Simulation summary

DFT-LDA run on BAlAsBi (P3m1), on the lattice of BAlAsSb finished: theoretical bandgap energy = 0.00 eV
HSE06@PBE run on calcite-type ZnCO3 finished: theoretical bandgap energy = 5.85 eV
HSE06 hybrid DFT run on LaN (P63mc), at the lattice parameters of AcN finished: theoretical bandgap energy = 2.22 eV
GGA-PBE run on ordered W0.5Mo0.5Se2 (P-6m2) finished: theoretical bandgap energy = 0.77 eV; vs observed: W0.5Mo0.5Se2 (monolayer, P63/mmc): optical gap = 1.63 eV (monolayer, 12 K, photoluminescence)
PBE0 run on ordered Ge0.2Si0.8 (R-3m) finished: theoretical bandgap energy = 1.76 eV; vs observed: Ge0.2Si0.8 (alloy, amorphous): optical gap = 1.62 eV (film, hydrogenated (a-Si1-xGex:H), glow discharge)
AM05 run on AuCuSn2 (P-3m1) finished: theoretical bandgap energy = 0.00 eV
HSE06 hybrid DFT run on oldhamite (CaS), at a pressure of 3 GPa finished: theoretical bandgap energy = 3.51 eV; vs observed: CaS (Fm-3m) at ambient pressure: band gap = 4.41 eV
HSE06 hybrid DFT run on cubic BaTiO3 (Pm-3m) finished: theoretical bandgap energy = 3.00 eV; vs observed: band gap = 3.41 eV (thermal gap from high-temperature equilibrium conductivity (above 600 C), conductivity minimum vs PO2)
PBE+rVV10L run on 2H-TaS2 (P63/mmc), at a pressure of 3 GPa finished: theoretical bandgap energy = 0.00 eV
GGA-PBE run on Mo4S4SeTe3 (P3m1), [11-20], [1-100] shear strain component = +3% finished: theoretical bandgap energy = 0.00 eV
HSE06 hybrid DFT run on Hf4Se4TeS3, sheet finished: theoretical bandgap energy = 1.06 eV
HSE06 hybrid DFT run on cubic SrHfO3 (Pm-3m) finished: theoretical bandgap energy = 5.30 eV; vs observed: band gap = 6.1 eV (cubic perovskite)
GGA-PBEsol run on AlIn2GaAs2Sb2 (Pmm2) finished: theoretical bandgap energy = 0.00 eV
WC run on K8SeO3 (Pm-3m) finished: theoretical bandgap energy = 1.38 eV
vdW-DF-cx run on ordered K0.8Na0.2Cl (C2/m), biaxially strained by +2% in the (001) plane finished: theoretical bandgap energy = 5.00 eV
HSE06@PBE run on wurtzite CdS (P63mc), biaxially strained by +2% in the (0001) plane finished: theoretical bandgap energy = 1.91 eV; vs observed: unstrained CdS (P63mc): band gap = 2.42 eV (bulk)